Calculated properties

| Formula | Symmetry | Case | lab value | Functional | Remark | Result |
|---|---|---|---|---|---|---|
| tetragonal ScInN2 | P4/mmm | +2.25% shear strain between [100] and [001] | - | WC | - | E_strained − E_unstrained 2.443 meV per atom; shear component of the stress tensor 2.904 GPa |
| ThCr2Si2-type LaPd2As2 | - | - | - | rSCAN | - | volume 19.5 Å³ per atom |
| orthorhombic GaAlPSb | Pmm2 | - | - | DFT (LDA) | without LO-TO splitting | highest phonon wavenumber at q = 0 (without LO–TO splitting) 403 cm^-1 |
| tetragonal Al5P2As3 | I-4m2 | -2% uniaxial strain along [100] | - | GFN1-xTB (tight binding) | - | E_strained − E_unstrained 2.526 meV per atom; uniaxial tensile stress (negative in compression) -1.907 GPa |
| orthorhombic Ca2Si | Pnma | +5.4% shear strain between [100] and [010] | unstrained Ca2Si (Pnma): band gap 0.9 eV (298 K, from conductivity slope or optical absorption edge, not stated which) | DFT-PBEsol | doubtful: the gap is so narrow that the bands may be crossed or inverted | calculated VBM–CBM gap 0.14 eV |
| Al2PBi | R3m | -0.75% biaxial strain in the (11-20) plane | - | DFT-PBE | - | volume 26.2 Å³ per atom |
| rhombohedral CrTaC2 | R-3m | no spin | - | DFT-PBE | - | total energy with respect to the ferromagnetically initialized calculation 166.2 meV per Cr atom |
| tetragonal zircon BiVO4 | I41/amd | +2.4% biaxial strain in the (001) plane, other dimensions held | - | MACE-MPA-0 (machine-learned potential) | - | E_strained − E_unstrained 9.902 meV per atom; direction-averaged in-plane stress σ_ip (positive for tension) 4.029 GPa |
| hexagonal BaAlBO3F2 | P-62c | -1.5% biaxial strain in the (0001) plane, other dimensions held | - | DFT-PBEsol | - | E_strained − E_unstrained 4.352 meV per atom; direction-averaged in-plane stress σ_ip (positive for tension) -3.842 GPa |
| ZrCoP | F-43m | - | - | DFT-r2SCAN | - | formation enthalpy -1.02 eV/atom |
| rhombohedral Nb4Se3 | R-3m | - | - | GFN1-xTB (tight binding) | - | volume 18.5 Å³ per atom |
| orthorhombic KNO2 | Imm2 | - | KNO2 (Cm): volume 18.41 Å³/atom (diffraction) | DFT-r2SCAN | - | volume 18.3 Å³ per atom |